First-principles data

According to PET-OMat-S (machine-learned potential), In2Ga2P3Sb (Cm) has a lowest zone-center optical phonon frequency (negative if imaginary) of 40.63 cm^-1. According to PET-OMat-S (machine-learned potential), L12 Zn3Nb has a shear modulus (VRH average) of 70.07 GPa, a Young's modulus (Voigt–Reuss–Hill average) of 176.9 GPa, a C11 of 188.6 GPa, a C12 of 91.84 GPa, a C44 of 89.84 GPa and a Poisson's ratio (Voigt–Reuss–Hill average) of 0.262. In the lab, WTe2 (Pmn21) shows a formation enthalpy of -38 kJ/mol (single crystal, 298.15 K, fluorine combustion calorimetry). According to LDA, 2H-WTe2 (P6_3/mmc, No. 194) has a formation energy per atom of -0.12 eV per atom. At the PBEsol level, W2Si3C5 (P3m1) shows a volume per atom of 11.3 Å³/atom. According to LAK, Ta5ZrC6 (C2/m, No. 12) has a density of electronic states g(E) within roughly 0.4 eV on either side of the Fermi level of 0.281 states/eV per atom. At the PET-OMat-S (machine-learned potential) level, Zr3TiN4 (Cmmm, No. 65) shows a formation energy per atom of -1.77 eV per atom. According to LDA, ReSnS2Se2 (P3m1, No. 156) (remark: doubtful: it includes the strain energy of another functional's geometry) has a formation energy per atom of -0.16 eV per atom. According to RPBE, NbScO4 (P-4m2, No. 115) has a volume per atom of 11.1 Å³/atom. At the PET-MAD-S 1.6 (machine-learned potential) level, ZnMgO2 (P3m1, No. 156) (-1% biaxial strain in the (0001) plane) shows a strain energy per atom of 1.568 meV per atom and an average of the two in-plane principal stresses (tension taken as positive) of -2.168 GPa. At the PBE level, BaAg2SnS4 (I222) (+6.75% shear strain between [100] and [010]) shows an average nearest-neighbor distance of 2.536 Å, a distance from sulfur to the closest atom in its first coordination shell of 2.421 Å and a largest S–ligand distance in the first coordination shell of 2.482 Å. According to r²SCAN, SiGe7 (P-43m, No. 215) has a volume per atom of 22.5 Å³/atom. According to PBE, InGaAl2N4 (P3m1) has a mass density of 5.010 g/cm3, an average nearest-neighbor distance of 1.946 Å, a unit-cell edge length a of 3.254 Å, a lattice constant c of 10.64 Å and an average distance from the In site to its 4 nearest neighbors of 2.117 Å. According to RPBE, NiRu (R-3m, No. 166) (remark: doubtful: it includes the strain energy of another functional's geometry) has a total energy with respect to the P3m1 structure of 16.79 meV per atom. According to RPBE, FeRuTi2 (P4/mmm, No. 123) (remark: doubtful: it includes the strain energy of another functional's geometry) has a formation energy per atom of -0.49 eV per atom. According to PBEsol, SnHfMg4Si2N8 (P1, No. 1) has a me* of 0.33 m_e. According to PBE, Fe2TmC2 (Fddd, No. 70) has a formation energy per atom of -0.29 eV per atom. At the TPSS level, Ga2In6Te7S (Amm2, No. 38) shows a volume per atom of 30.2 Å³/atom. According to HSE06, a nanosheet of ScSbSe2Te (remark: doubtful) has a conduction band minimum below the vacuum level of 4.61 eV. At the MACE-MPA-0 (machine-learned potential) level, YNaC2O6 (C2, No. 5) shows a volume per atom of 12.5 Å³/atom. According to r²SCAN, VAgLi2O3 (P4_2/mnm, No. 136) has a net spin moment of 0.20 μB/atom. At the HSE06@PBE level, ZnCdCl4 (P2/m, No. 10) shows a calculated VBM–CBM gap of 5.02 eV. At the PET-OMAD-S (machine-learned potential) level, TaZrSi2 (Pmmn, No. 59) shows a formation energy per atom of -0.48 eV per atom. When Rh2VSn (Fm-3m) is measured, the volume is 14.84 Å³/atom (diffraction). At the PBEsol level, Rh2VSn (Fm-3m) shows a volume per atom of 15.2 Å³/atom. At the PBEsol level, FeZnLaO4 (R3m, No. 160) shows a formation energy per atom of -2.05 eV per atom.